Simulation summary

| Crystal | Symmetry | System | Functional | Remark | Result | observed |
|---|---|---|---|---|---|---|
| ilmenite CoMnO3 | - | neutral manganese vacancy (V_Mn), simulation box of 40 atoms | Hartree-Fock | doubtful | calculated maximum gap around the Fermi energy 8.191 eV | - |
| 4H-stannic sulfide | P63mc, no. 186 | hafnium-on-tin substitution (Hf_Sn), with 12.5% hafnium | HSE06 | - | calculated maximum gap around the Fermi energy 1.628 eV; calculated E_LUMO − E_HOMO 1.628 eV | undoped SnS2 (4-layer polytype, P63mc): band gap 2.22 eV (optical absorption) |
| Ga5Al3P2As6 | Pm | neutral Al vacancy (site 1 of 3), 32-atom cell | r2SCAN | doubtful: the moment doesn't fit the electron count, so bands are partly filled on this k-mesh | calculated maximum gap around the Fermi energy 0.983 eV; calculated E_LUMO − E_HOMO 0.000 eV | - |
| zincblende indium mononitride | - | nickel-on-indium substitution (Ni_In), with 6.25% nickel | HISS | - | calculated maximum gap around the Fermi energy 1.413 eV; calculated E_LUMO − E_HOMO 1.413 eV; total magnetization of the cell 3 μ_B; maximum local spin moment 1.966 μ_B | undoped InN (zincblende, F-43m): band gap 0.61 eV (direct) |
| In6AlP4As3 | Cm | neutral As-on-P antisite (site 4 of 4), 42-atom cell | r2SCAN | - | calculated maximum gap around the Fermi energy 0.653 eV; calculated E_LUMO − E_HOMO 0.653 eV | - |
| stannite copper cadmium germanium selenide | I-42m, no. 121 | phosphorus-on-selenium substitution (P_Se), site fraction 1/16 | HSE06 | - | calculated maximum gap around the Fermi energy 0.772 eV; calculated E_LUMO − E_HOMO 0.000 eV | undoped Cu2CdGeSe4 (tetragonal stannite, I-42m): band gap 1.2 eV (single crystal, 300 K, optical absorption) |
| wolframite-type scandium orthotantalate | - | palladium-on-scandium substitution (Pd_Sc), site fraction 1/4 | DD-r2SCANH | doubtful | calculated maximum gap around the Fermi energy 1.950 eV | - |
| LaY2Lu3O9 | Cm | neutral Lu-on-Y antisite (site 1 of 2), 30-atom cell | HSE06 | - | calculated maximum gap around the Fermi energy 5.281 eV; calculated E_LUMO − E_HOMO 5.281 eV | - |
| tetragonal Cu2GaAlTe4 | I-42m, no. 121 | - | HSE06 | - | calculated maximum gap around the Fermi energy 1.054 eV; calculated E_LUMO − E_HOMO 1.054 eV | Cu2GaAlTe4 (alloy, I-42d): band gap 1.42 eV (nanostructure) |
| monoclinic MgZn7SSe7 | Cm, no. 8 | - | LDA | - | calculated maximum gap around the Fermi energy 1.289 eV; calculated E_LUMO − E_HOMO 1.289 eV | - |
| orthorhombic LiSrHTa2O7 | Ama2, no. 40 | - | HSE06 | - | calculated maximum gap around the Fermi energy 3.869 eV; calculated E_LUMO − E_HOMO 3.869 eV | - |
| tetragonal K2HgGeSe4 | I-42m, no. 121 | iodine-on-selenium substitution (I_Se), site fraction 1/16 | optB88-vdW | - | calculated maximum gap around the Fermi energy 1.088 eV; calculated E_LUMO − E_HOMO 0.000 eV | - |
| rhombohedral In2Ga3Al3N8 | R3m, no. 160 | - | r2SCANh | - | calculated maximum gap around the Fermi energy 2.821 eV; calculated E_LUMO − E_HOMO 2.821 eV | - |
| half-Heusler TiPtGe | F-43m, no. 216 | beryllium-on-platinum substitution (Be_Pt), site fraction 1/8 | r2SCAN+D3(BJ)-ATM | - | calculated maximum gap around the Fermi energy 0.558 eV; calculated E_LUMO − E_HOMO 0.101 eV | - |
| orthorhombic Na2Ca2C3O9 | Amm2, no. 38 | germanium-on-carbon substitution (Ge_C) (site 1 of 2), site fraction 1/6 | HSE06 | - | calculated maximum gap around the Fermi energy 5.181 eV; calculated E_LUMO − E_HOMO 5.181 eV | undoped Na2Ca2C3O9 (Amm2): optical gap 6.05 eV (powder, UV cutoff edge in diffuse reflectance) |
| monoclinic Ba2P7I | P21/m, no. 11 | neutral barium vacancy (V_Ba) (next to 1 I and 10 P), simulation box of 40 atoms | MN15 | doubtful: a hybrid seldom loses a moment, so this one has probably kept a false state from its start | calculated maximum gap around the Fermi energy 2.193 eV; total magnetization of the cell 0.000 μ_B; maximum local spin moment 0.000 μ_B | - |